Computed values

[PBE0@PBE] F₄HgK₂ [No. 139]: calculated smallest direct gap = 6.156 eV
[PBE0@PBE] ClHNa₂ [No. 166], -1.6% isotropic strain within the (0001) plane: calculated smallest direct gap = 6.010 eV
[HSE06@PBE] lithium tantalate (LiTaO₃) [No. 167]: calculated smallest direct gap = 5.137 eV [experiment: LiTaO3 (R3c): smallest direct gap = 4.9 eV (298 K)]
[HSE06] HfS₆Ti, atomically thin sheet, in-plane εxx = εyy = -1%: calculated smallest direct gap = 1.397 eV
[HSE06@PBE] AlAs₄B₃ [No. 44]: calculated smallest direct gap = 1.326 eV
[PBEsol] Cd₆SeTe₅ [No. 157], +2.4% isotropic strain within the (0001) plane: calculated smallest direct gap = 0.337 eV
[HSE06@PBE] O₆SiSnZn₂ [No. 146]: calculated smallest direct gap = 4.336 eV
[HSE06@PBE] AlAsGaSb [No. 160]: calculated smallest direct gap = 1.013 eV
[WC] SeTeW, atomically thin sheet: calculated smallest direct gap = 1.319 eV
[LDA] Mg₂N₄SiSn [No. 5], at 12 GPa: calculated smallest direct gap = 2.850 eV
[HSE06] As₃Ga₄Sb [No. 215]: calculated smallest direct gap = 0.828 eV [experiment: GaAs0.75Sb0.25 (alloy, F-43m): band gap = 1.08 eV (film, 300 K, photoemission)]
[GW (G0W0 from PBEsol)] AlInP₂ [No. 156], at the lattice parameters of InAlAs₂: calculated smallest direct gap = 1.548 eV [experiment: In0.5Al0.5P (zincblende random alloy, F-43m): smallest direct gap = 2.6 eV (film, low-temperature optical absorption)]
[LDA] S₃SeSnZr [No. 156], +1.5% isotropic strain within the (0001) plane: calculated smallest direct gap = 1.083 eV
[HSE03] MoSSe [No. 187]: calculated smallest direct gap = 1.189 eV
[PBE0@PBE] AlLi₄O₆Ta [No. 38]: calculated smallest direct gap = 6.320 eV
[LDA] Bi₂GeSb₂Se₇ [No. 156], +1% equibiaxial strain in (0001), other strain components zero (remark: doubtful: the gap is so narrow that the bands may be crossed or inverted): calculated smallest direct gap = 0.079 eV
[GW (G0W0 from PBEsol)] ReO3-type tungsten trioxide, uniaxial strain ∥ [111]: +2.4%: calculated smallest direct gap = 2.137 eV [experiment: unstrained WO3 (P21/c): smallest direct gap = 3.5 eV (direct optical gap, photoelectrochemical)]
[r2SCAN0] wurtzite InP [P63mc]: calculated smallest direct gap = 2.233 eV [experiment: InP (P63mc): band gap = 1.42 eV (nanostructure, 300 K, photoluminescence)]
[r2SCAN+rVV10] Hf₂SSe₃ [No. 156]: calculated smallest direct gap = 1.602 eV [experiment: Hf2SSe3 (alloy, P-3m1): band gap = 1.35 eV (300 K, optical absorption edge)]
[PW91] Al₂GaN₄Sc [No. 156]: calculated smallest direct gap = 3.162 eV
[HSE06] AlB₇N₈ [No. 187]: calculated smallest direct gap = 4.623 eV
[GW (G0W0 from PBE)] HfZrO4 [P-4m2]: calculated smallest direct gap = 5.993 eV
[PBEsol] F₁₂K₂PbW [No. 65]: calculated smallest direct gap = 2.376 eV
[LDA] NbO₅Ta [No. 107]: calculated smallest direct gap = 1.213 eV
[PBE0] SSeSi [No. 156]: calculated smallest direct gap = 3.033 eV
[HSE06@PBE] AsIn₆P₅ [No. 156]: calculated smallest direct gap = 1.006 eV
[HSE03] SnSi13 [R3]: calculated smallest direct gap = 1.857 eV
[GW (G0W0 from PBE)] h-boron nitride [No. 194], uniaxial strain ∥ [112̄0]: +2.4%: calculated smallest direct gap = 5.028 eV [experiment: BN (hexagonal (layered), P63/mmc): smallest direct gap = 6.42 eV (film, 300 K, photocurrent excitation spectroscopy)]
[PBE0@PBE] Bi₂Se₃Te₃Y₂ [No. 8], -4.5% equibiaxial strain in (100), other strain components zero: calculated smallest direct gap = 1.905 eV
[PBEsol] Cd₂SSe [No. 156]: calculated smallest direct gap = 0.497 eV
[GW (G0W0 from PBE)] AlN [F-43m]: calculated smallest direct gap = 5.767 eV [experiment: AlN (F-43m): smallest direct gap = 5.93 eV (film, spectroscopic ellipsometry)]
[B3LYP] BInN₄Sc₂ [No. 156]: calculated smallest direct gap = 2.424 eV